First-principles data

Task: estimate the PBEsol result for Sc4InB2N7 [#166] (4.5 GPa).
Answer: mean atomic volume 9.6 A^3/atom

Q: What does SevenNet-l3i5 (machine-learned potential) give for SrMgPd4Sn2 [R-3m]?
A: The VRH shear modulus G is 19.59 GPa, the Young's modulus (Voigt–Reuss–Hill average) is 53.94 GPa, the elastic constant C11 is 131.3 GPa, the elastic constant C12 is 87.84 GPa, the elastic constant C13 is 51.58 GPa and the elastic constant C33 is 72.08 GPa.

Q: What does GLLB-SC give for In5Br4I [C2/m] (+3.6% shear strain between [001] and [010])?
A: The theoretical band gap Eg is 2.23 eV.

Q: What does PBEsol give for Cu4Hg2SnGeO8 [#38]?
A: The D_calc is 7.686 g/cm3, the ⟨dNN⟩ is 1.926 angstrom, the lattice parameter a is 6.934 angstrom, the unit cell dimension b is 8.099 angstrom, the lattice parameter c is 7.500 angstrom and the average distance from the O site to its 4 nearest neighbors is 2.168 angstrom.

Q: What does PET-MAD-S 1.6 (machine-learned potential) give for 1T-hafnium disulphide (remark: doubtful: it includes the strain energy of another functional's geometry)?
A: The energy relative to the Fd-3m phase is -6.54 meV atom⁻¹.

Q: What does PET-OMat-S (machine-learned potential) give for iron [#225] (uniaxial [111] strain of +1%)?
A: The strain energy is 0.589 meV atom⁻¹ and the tension-positive uniaxial stress is 1.541 GPa.

Q: What does vdW-DF-cx give for CoIn2 [#70] (2.5 GPa)?
A: The DOS within ~0.4 eV of EF is 0.915 states/eV per atom.

Task: estimate the r2SCAN result for Ni3PdTe8 [#12].
Answer: theoretical band gap Eg 0.00 eV

Q: What does PBEsol give for CoNiAuAgSn4 [Cm]?
A: The theoretical band gap Eg is 0.00 eV.

Q: What does r2SCAN+rVV10 give for HfNbSe2Te2 [#12] (-0.5% isotropic strain within the (100) plane)?
A: The lattice parameter a is 14.65 angstrom, the unit cell dimension b is 3.670 angstrom, the lattice parameter c is 6.423 angstrom, the D_calc is 7.241 g/cm3, the ⟨dNN⟩ is 2.692 angstrom and the min. Nb–1NN distance is 2.630 angstrom.

Task: estimate the rev-vdW-DF2 result for NbTi2SSe5 [#156] (+3% isotropic strain within the (0001) plane).
Answer: mean atomic volume 22.0 A^3/atom

Task: estimate the LDA result for CoNi2Si2 [#139] (keeping the WNi2Si2 lattice).
Answer: magnetization M 0.14 Bohr magnetons per atom

Task: estimate the PBEsol result for TiAl2 [I41/amd] (-0.8% biaxial strain in the (100) plane).
Answer: mean atomic volume 15.4 A^3/atom
In the lab, unstrained TiAl2 (Cmmm) shows a volume of 16.09 Å³/atom (diffraction).

Task: estimate the PET-OMAD-S (machine-learned potential) result for Sr4N2HCl [#166].
Answer: VRH shear modulus G 35.92 GPa, Young's modulus (Voigt–Reuss–Hill average) 87.26 GPa, elastic constant C11 104.3 GPa, elastic constant C12 28.54 GPa, elastic constant C13 23.01 GPa and elastic constant C33 101.1 GPa

Q: What does MACE-MPA-0 (machine-learned potential) give for Zr2PdAg3Al2 [#156] (remark: without LO-TO splitting)?
A: The top zone-centre optical mode is 285 cm⁻¹.

Task: estimate the GFN1-xTB (tight binding) result for 15R-silicon carbide (uniaxial [1-100] strain of +0.8%).
Answer: mean atomic volume 11.3 A^3/atom
Measurements on unstrained SiC (P3m1) find a volume of 10.34 Å³/atom (diffraction).

Task: estimate the LDA result for Mo4SSe3Te4 [#8] (applied [010]–[100] shear of +3.6%).
Answer: direction-averaged hole mass mh (harmonic mean) 1.446 m₀, strain energy 1.778 meV atom⁻¹ and τ 0.698 GPa

Q: What does PBEsol give for FeGaAl [#107]?
A: The B0 is 159 GPa.

Q: What does r2SCAN give for germanium(IV) sulfide [#122] (+2% isotropic strain within the (100) plane)?
A: The mean atomic volume is 24.9 A^3/atom.
Measurements on unstrained GeS2 (I-42d) find a volume of 22.88 Å³/atom (diffraction).

Q: What does LDA give for Sr2ScPt4Ga3 [P-4m2]?
A: The DOS within ~0.2 eV of EF is 0.473 states/eV per atom.

Q: What does PBEsol give for IrCo3 [#44]?
A: The E_f is 0.02 eV/atom.

Task: estimate the r2SCAN+D3(BJ) result for HfPt2S3Se3 [#156].
Answer: E_f -0.83 eV/atom

Task: estimate the AM05 result for Fe12NiPd3 [#221].
Answer: magnetization M 2.20 Bohr magnetons per atom

Q: What does PBEsol give for Pb2STe [R3m]?
A: The theoretical Eg^dir is 0.446 eV.